Calculated properties

covellite CuS [P63/mmc], neutral S vacancy (4-fold site), 36-atom cell, S-rich; r²SCAN; ΔEf 2.13 eV
orthorhombic GeS [Pnma]; GGA-PBE (remark: doubtful); mh* (harmonic average over directions) 0.444 m₀ [observed: hole mass 1.59 m_e (orthorhombic layered, along b, 77 K, ARPES)]
CoFe, (110) film, about 10 Å thick, with titanium in place of the outermost iron; GGA-PBEsol; total magnetic moment per atom 1.32 μB per atom
NiPt3GeSi3 [Pm]; SevenNet-0 (machine-learned potential); bulk modulus B 158 GPa
delta-TiH2(110) surface, 7.7 Å thick layer; GGA-PBEsol; surface formation energy 1.88 J/m²
Sc2MnSe4 [I41/amd]; DFT-LDA; maximum site-projected spin moment 4.321 μB [observed: Sc2MnSe4 (Fd-3m): ordered moment 3.57 μB (for Mn, 1.25 K, neutron powder diffraction)]
SnGe2SeTe2 [P3m1], (11-20) surface, 8.5 Å film; HSE06@PBE; ionization potential 5.01 eV
HfTiVN3 [P3m1], (11-20) surface, 6.1 Å film; GGA-PBE (remark: doubtful); surface formation energy 2.31 J/m²